formula, symmetry, case, functional, remark, result, experiment
ZrWMn, Imma, -, r²SCAN, -, E_f -0.08 eV atom⁻¹, -
Ba2ZnSi3, P6/mmm, -, r2SCAN+rVV10, -, density 4.60 g/cm3; energy relative to the most stable decomposition products -21 meV per atom; cohesive energy (E_coh) 3.95 eV atom⁻¹; N(EF) 0.50 per eV per atom, -
AlTeI, Pnma, -, r²SCAN, -, density 4.15 g/cm3; energy relative to the most stable decomposition products -28 meV per atom; cohesive energy (E_coh) 3.06 eV atom⁻¹, -
ZnWO4, F-43m, (110) surface, r²SCAN, -, surface energy 0.36 J/m^2, -
MnSiTe3, C2/m, -, r²SCAN, -, net magnetic moment μ 0.80 μ_B/atom, -
SrCaF4, P4/mmm, -, r²SCAN, -, net magnetic moment μ 0.00 μ_B/atom, -
niobium germanium carbide MAX phase (0001) surface, P6_3/mmc, -, r²SCAN, -, surface energy 2.46 J/m^2, -
TlMg3Cd4Zn8Se16, P-42m, -, HSEsol, -, mean atomic volume 25.1 Å^3/atom, -
ordered Hg0.5Zn0.5Te (100) surface, I-42d, -, r²SCAN, -, surface energy 0.28 J/m^2, -
Ti2MoCu, P4/mmm, -, r²SCAN, -, bulk modulus K 152 GPa, -
Mo3NH3 (0001) surface, P-3m1, -, r²SCAN, -, surface energy 0.01 J/m^2, -
LaAgBi22Al8O48, Pm, -, r2SCANh, -, computed E_gap 1.62 eV, -
V5O9, P-1, -, r²SCAN, -, ⟨γ⟩_Wulff 0.72 J/m^2; area fraction of the dominant facet family in the Wulff shape 34 %; flatness of the Wulff construction 1.5; crystal elongation from the Wulff construction 1.13; sphericity of the Wulff shape 0.87; formation energy at a particle size of 5 nm -2.501 eV atom⁻¹, -
Sr7Pd17, P-43m, -, r²SCAN, -, E_f -0.59 eV atom⁻¹, -
Y2ScPtC, Cmcm, -, r²SCAN, the magnetic order is undecided, maximum on-site magnetic moment 0.08 μ_B; saturation magnetization 0.05 T; magnitude of the spin polarisation of the Fermi-level density of states 7 %, -
ScWCN, P6_3mc, -, r²SCAN, -, rigidity modulus 212 GPa; Young's modulus 514 GPa, -
SnGe2S3, P2_1/m, -, r2SCAN+rVV10, -, net magnetic moment μ 0.00 μ_B/atom, -
Ca2Be2As2S, R-3m, -, r2SCAN+rVV10, -, density 3.50 g/cm3; energy relative to the most stable decomposition products 7 meV per atom; cohesive energy (E_coh) 4.31 eV atom⁻¹, -
Ba2Nb2O7, Imma, (100) surface, r2SCAN+rVV10, -, surface energy 1.00 J/m^2, -
BaCaSi, P6_3mc, -, r2SCAN+rVV10, -, net magnetic moment μ 0.00 μ_B/atom, -
MnNi2CdSb2, I-42d, -, r²SCAN, -, density 7.99 g/cm3; energy relative to the most stable decomposition products 43 meV per atom; cohesive energy (E_coh) 3.35 eV atom⁻¹; N(EF) 0.42 per eV per atom, -
tetragonal lanthanum carbide, I4/mmm, -, r2SCAN+rVV10, -, mean atomic volume 16.9 Å^3/atom, volume 16.95 Å³/atom (diffraction)
indium(I) fluoride, Fm-3m, -, r²SCAN, -, mean atomic volume 20.6 Å^3/atom, -
Zn2Sn3Ta2O13, P-1, -, r²SCAN, -, rigidity modulus 77 GPa; Young's modulus 204 GPa, -
BaZnO2, P3121, (01-12) surface, r²SCAN, -, semilocal IP 5.07 eV; χ (semilocal DFT) 2.22 eV, -
NiTi11O24, C2/m, -, r²SCAN, -, E_f -3.09 eV atom⁻¹, -
ScHfSn (001) surface, P4/nmm, -, r²SCAN, -, work function φ 3.55 eV, -
LiMgScTeO6, R3, -, HSE06, -, computed min. direct gap 5.27 eV, -
RuIr3 (0001) surface, R-3m, slab: large, r²SCAN, -, r2SCAN-calculated adsorption energy E_ads for H2O -0.45 eV, -
AgCuIn2Se4, I-4, -, r²SCAN, -, E_f -0.54 eV atom⁻¹, -
LaCuO2, P6_3/mmc, -, GGA-PBEsol, -, mean atomic volume 17.7 Å^3/atom, LaCuO2 (R-3m): volume 18.10 Å³/atom (diffraction)
SrY2Al2Ge2Te3, Cm, -, r2SCAN+rVV10, -, computed E_gap 0.07 eV, -